First-principles data

At the r²SCAN+D4 level, LiLa₂BiI₆ (Cm, No. 8) shows a formation energy of -1.5 eV per atom.

Experiment gives FePO4 (Pnma) an ordered moment of 4.15 μB (for Fe, at 2 K, by neutron diffraction, on a powder). According to r²SCAN+U+rVV10, FePO₄-II has a largest atomic moment of 3.99 μB, a magnetisation of 0.00 T and a lead of parallel spins over the best other order of -23 meV per magnetic atom.

At the AFQMC on cohesion (with the RPA's size correction) level, CaMg2N2 (P-3m1) shows a cohesive energy by AFQMC of 3.89 eV per atom and a share of the cohesive energy that comes from correlation of 45 %.

At the r²SCAN level, Nb₂Re₄BeC (Amm2, No. 38) (non-spin-polarized) shows a formation energy of -0.1 eV per atom.

According to GGA-PBEsol, Ti₉V₃Ga₄ (R32, No. 155) has a volume of 15 Å³ per atom.

In the lab, K3AlF6 (I41/a) shows a formation enthalpy of -3358.1 kJ/mol, or -3.4804 eV/atom. At the HSE level, K₃AlF₆ (Fm-3m, No. 225) shows a formation energy of -3.3 eV per atom.

According to a Pourbaix diagram (r²SCAN, with tabulated energies of ions and oxides), monoclinic HfO₂ (P2₁/c, No. 14) (pH: 7) has a driving force to decompose in water at pH 7 and 1.23 V of 0.00 eV per atom, a share of its atoms other than O and H that dissolve or leave as gas at pH 7 and 1.23 V of 0.0 % and a volume of the solids with oxygen that it turns into at pH 7 and 1.23 V, over its own of 0.0.

According to r²SCAN, KCN (Amm2) has a volume of 20 Å³ per atom.